Calculated properties

| Compound | Space group | System | experiment | Theory | Remark | Result |
|---|---|---|---|---|---|---|
| Pu2TaRh9 | P-3m1 | - | - | PBEsol+D3(BJ) | doubtful: a missing or small moment may come from starting with too little spin, or none | density of states N(E) averaged over approximately E_F ± 0.4 eV 2.541 states/eV per atom; ΔH_mix relative to PuRh3 (Pm-3m) and TaRh3 (Pm-3m) 17.04 meV atom⁻¹ |
| Ta2Pt2Se5Te3 | P3m1 | - | - | rev-vdW-DF2 | - | density of states N(E) averaged over approximately E_F ± 0.4 eV 0.415 states/eV per atom |
| V2MoFe intermetallic | Fm-3m | Ru_Fe, 1/8 substitution | - | DFT (r2SCAN) | - | density of states N(E) averaged over approximately E_F ± 0.4 eV 0.579 states/eV per atom |
| W4NbMoGe4Si8 | Amm2 | - | - | DFT (PBEsol) | - | density of states N(E) averaged over approximately E_F ± 0.4 eV 0.238 states/eV per atom; ΔH_mix relative to W2MoGe2Si4 (Fmm2) and W2NbGe2Si4 (Fmm2) 1.120 meV atom⁻¹ |
| L21 Co2MnGa | - | Sn_Mn, 1/8 substitution | - | DFT (PBEsol) | - | density of states N(E) averaged over approximately E_F ± 0.4 eV 0.662 states/eV per atom; spin polarization ratio near the Fermi energy 54.82 %; net spin magnetisation per cell 29.56 μ_B; largest single-site spin moment (m_max) 2.762 μ_B |
| RuIr intermetallic | Cm | Pt_Ru (site 5 of 5), 1/15 substitution | - | DFT (PBEsol) | - | density of states N(E) averaged over approximately E_F ± 0.4 eV 0.954 states/eV per atom |
| Co2FeSi (cobalt iron silicide) | Fm-3m | - | ordered moment 2.6 μB (L2_1 full Heusler, for Fe, 300 K, XMCD at L2) | DFT (r2SCAN) | - | density of states N(E) averaged over approximately E_F ± 0.4 eV 0.311 states/eV per atom; spin polarization ratio near the Fermi energy -11.08 %; largest single-site spin moment (m_max) 3.124 μ_B |
| ZrRhGa | P-62m | Sc substituting for Zr, 11.1% Sc | - | r2SCAN+SOC | doubtful: the cells may differ in a second way, such as a distortion that only some of them made, so their differences needn't come from the stated change | density of states N(E) averaged over approximately E_F ± 0.4 eV 0.530 states/eV per atom |
| HfMoN (hafnium molybdenum nitride) | P3m1 | P_N, 1/9 substitution | - | SCAN+rVV10 | - | density of states N(E) averaged over approximately E_F ± 0.4 eV 0.402 states/eV per atom |
| IrO2 (iridium oxide) | P42/mnm | C_O, 3.12% C-doped | - | hybrid DFT (HSE06) | - | density of states N(E) averaged over approximately E_F ± 0.4 eV 0.359 states/eV per atom |
| TaTiMo2Al12 | I4/mmm | neutral Ta-on-Mo antisite, 32-atom cell | - | rev-vdW-DF2 | - | density of states N(E) averaged over approximately E_F ± 0.4 eV 0.300 states/eV per atom |
| D024 TiPt3 | P63/mmc | Na_Pt (site 1 of 2), 2.78% Na-doped | - | DFT (PBEsol) | doubtful: the average over energy may be far from the value at the Fermi level itself, and can even change the other way | density of states N(E) averaged over approximately E_F ± 0.4 eV 0.551 states/eV per atom |
| Cr2TiNbN4 | P1 | S substituting for N (site 5 of 8), 1 in 16 | - | DFT (r2SCAN) | - | density of states N(E) averaged over approximately E_F ± 0.4 eV 0.351 states/eV per atom; spin polarization ratio near the Fermi energy -1.43 %; net spin magnetisation per cell 0.150 μ_B; largest single-site spin moment (m_max) 2.641 μ_B |
| WPd12In3 intermetallic | P4/mmm | v_Pd^{0} (site 5 of 5), 32-atom host supercell | - | hybrid DFT (HSE06) | - | density of states N(E) averaged over approximately E_F ± 0.4 eV 0.289 states/eV per atom |
| TaNb7N4 (tantalum niobium nitride) | P3m1 | - | - | DFT (r2SCAN) | - | density of states N(E) averaged over approximately E_F ± 0.4 eV 0.423 states/eV per atom |
| NpB2C | R-3m | P_B, 1/12 substitution | - | DFT (PBEsol) | - | density of states N(E) averaged over approximately E_F ± 0.4 eV 1.301 states/eV per atom; spin polarization ratio near the Fermi energy 68.74 %; net spin magnetisation per cell 19.27 μ_B; largest single-site spin moment (m_max) 2.908 μ_B |
| La2ScPt4Ga3 intermetallic | P-4m2 | v_Pt^{0} (site 2 of 3), 30-atom host supercell | - | BEEF-vdW | - | density of states N(E) averaged over approximately E_F ± 0.4 eV 0.711 states/eV per atom |
| CoNiCu3Al5 intermetallic | P4mm | Cd_Al (site 5 of 5), 1/20 substitution | - | r2SCAN+rVV10 | - | density of states N(E) averaged over approximately E_F ± 0.4 eV 0.220 states/eV per atom; spin polarization ratio near the Fermi energy 6.08 %; net spin magnetisation per cell 2.612 μ_B; largest single-site spin moment (m_max) 0.856 μ_B |
| BaRhPt2Ga4 intermetallic | R-3m | - | - | DFT (r2SCAN) | - | density of states N(E) averaged over approximately E_F ± 0.4 eV 0.392 states/eV per atom |
| ZrNb2Al intermetallic | P4/mmm | Sn_Al, 1/8 substitution | - | hybrid DFT (HSE06) | - | density of states N(E) averaged over approximately E_F ± 0.4 eV 0.708 states/eV per atom |
| Pd4Au3Al intermetallic | I4/mmm | v_Au^{0} (next to 4 Au and 8 Pd), 32-atom host supercell | - | optB88-vdW | - | density of states N(E) averaged over approximately E_F ± 0.4 eV 0.409 states/eV per atom |
| Pd3Bi2S2 (palladium bismuth sulfide) | I213 | Bi_i^{0}, 28-atom host supercell | - | DFT-LDA | - | density of states N(E) averaged over approximately E_F ± 0.4 eV 0.364 states/eV per atom |
| Mg4Ag3 | R-3 | neutral Ag vacancy, 28-atom cell | - | vdW-DF-cx | doubtful | density of states N(E) averaged over approximately E_F ± 0.4 eV 0.329 states/eV per atom |
| Ta6GaSb | Pm-3 | Sc substituting for Ta, 1 in 24 | - | DFT (PBEsol) | - | density of states N(E) averaged over approximately E_F ± 0.4 eV 0.964 states/eV per atom |
| Ta3NbV2C3 (tantalum niobium vanadium carbide) | Cm | Va_C^{0} (next to 2 Nb, 3 Ta and 1 V), 27-atom host supercell | - | hybrid DFT (HSE06) | - | density of states N(E) averaged over approximately E_F ± 0.4 eV 0.346 states/eV per atom |
| Ta2AlC MAX phase | P63/mmc | Cd_Al, 1/8 substitution | - | DFT (r2SCAN) | - | density of states N(E) averaged over approximately E_F ± 0.4 eV 0.302 states/eV per atom |
| CaMg2Rh | Cmcm | - | - | DFT (PBEsol) | - | density of states N(E) averaged over approximately E_F ± 0.4 eV 0.475 states/eV per atom |
| La2Cu2O5 (lanthanum copper oxide) | Pbam | Gd_La, 1/8 substitution | - | DFT (PBEsol) | - | density of states N(E) averaged over approximately E_F ± 0.4 eV 0.252 states/eV per atom; spin polarization ratio near the Fermi energy 1.06 %; largest single-site spin moment (m_max) 6.786 μ_B |
| NaPd3Si2 (sodium palladium silicide) | Imm2 | - | - | r2SCAN+SOC | - | density of states N(E) averaged over approximately E_F ± 0.4 eV 0.226 states/eV per atom |
| MoIr6Rh intermetallic | P-6m2 | N_i^{0}, 24-atom host supercell | - | DFT (r2SCAN) | - | density of states N(E) averaged over approximately E_F ± 0.4 eV 0.872 states/eV per atom |
| ZrNbSb | Fmmm | - | - | WC | - | density of states N(E) averaged over approximately E_F ± 0.4 eV 0.567 states/eV per atom |
| HfV3Al2C2 | P3m1 | neutral V vacancy (site 3 of 3), 32-atom cell | - | DFT (PBEsol) | - | density of states N(E) averaged over approximately E_F ± 0.4 eV 0.528 states/eV per atom |